First-principles data

- KSnAs (P63mc): LDA volume per atom 29 Å^3/atom; vs experiment: volume = 31.21 Å³/atom (diffraction)
- TaVN₂ (Imm2, orthorhombic): GGA-PBEsol volume per atom 10 Å^3/atom
- YInN₂ (P4̄m2, tetragonal): PET-OMat-S+D3(BJ) (machine-learned potential) volume per atom 17 Å^3/atom
- zinc-blende AlAs (F-43m): GGA-PBEsol volume per atom 23 Å^3/atom; vs experiment: volume = 22.67 Å³/atom (diffraction)